Simulation summary

At the LDA level, orthorhombic As2Ga3In3P4 (space group #21) ((1+1) SL) (remark: doubtful: it includes the strain energy of another functional's geometry) shows an E_form of -0.27 eV per atom. At the SevenNet-l3i5 (machine-learned potential) level, SrTiO3 (space group Amm2) shows a mean atomic volume of 12.4 A^3/atom. As measured, SrTiO3 (Pm-3m) has a volume of 11.91 Å³/atom (diffraction). At the HLE17 level, cubic Se2Ti (space group #227) shows a reflectivity at 589 nm of 29.26 %, a 589 nm refractive index of 2.644, an imaginary part of the refractive index at 589 nm of 1.293, a 193 nm refractive index of 0.955 and an imaginary part of the refractive index at 193 nm of 1.198. Experimentally, Se2Ti (P-3m1) has a refractive index of 5.92. At the GGA-PBEsol level, Sc2InS (space group P63/mmc) shows a density of states within about 0.4 eV of the Fermi energy of 0.529 states/eV per atom. According to GGA-PBEsol, orthorhombic C3CrTaZr (space group #44) has a lattice parameter a of 3.145 angstrom, a lattice constant b of 4.474 angstrom, a cell parameter along the c axis of 9.246 angstrom, a crystallographic density Dx of 9.197 g/cm3, an average nearest-neighbour interatomic distance of 2.168 angstrom and an average distance between Zr and its 6 nearest neighbours of 2.257 angstrom. At the GGA-PBEsol level, tetragonal AsOYZn (space group #129) shows an E_form of -1.88 eV per atom. According to LDA, rhombohedral SeTe3Zn4 (space group #160) has an electron band mass of 0.08 m₀. According to HSE06+D3, an ultrathin sheet of Ca2In2S5 (bilayer, one layer rotated by 180°, S directly above S) has a CBM depth below vacuum of 4.39 eV. According to BEEF-vdW, anti-CdI2-type Ti2O (space group P-3m1) has an E_form of -1.81 eV per atom. According to MVS, trigonal SSeSn (space group #156) ((4+4) SL) has a hole effective mass mh* harmonically averaged over directions of 0.578 m₀. At the GGA-PBEsol level, rhombohedral As2Fe3HfTi (space group #160) ((2+2) SL) shows an E_form of -0.57 eV per atom. According to PET-OMat-S (machine-learned potential), Hf2Ti2In2AlGa (space group Pmm2) (1 + 1 superlattice) has a bulk modulus of 100 GPa. At the GGA-PBEsol level, trigonal AgAuIn4 (space group #164) ((2+2) SL) shows a density of states within about 0.4 eV of the Fermi energy of 0.340 states/eV per atom. According to HSE, cubic MgMo3 (space group #223) has an E_form of 0.33 eV per atom. At the r²SCAN level, monoclinic Mo2PtRuSi2 (space group #14) ((2+2) SL) shows a mean atomic volume of 14.2 A^3/atom. According to GGA-PBEsol, Ti6TlInN2 (space group P4/mmm) (1 + 1 superlattice) has a density of states within about 0.4 eV of the Fermi energy of 1.094 states/eV per atom.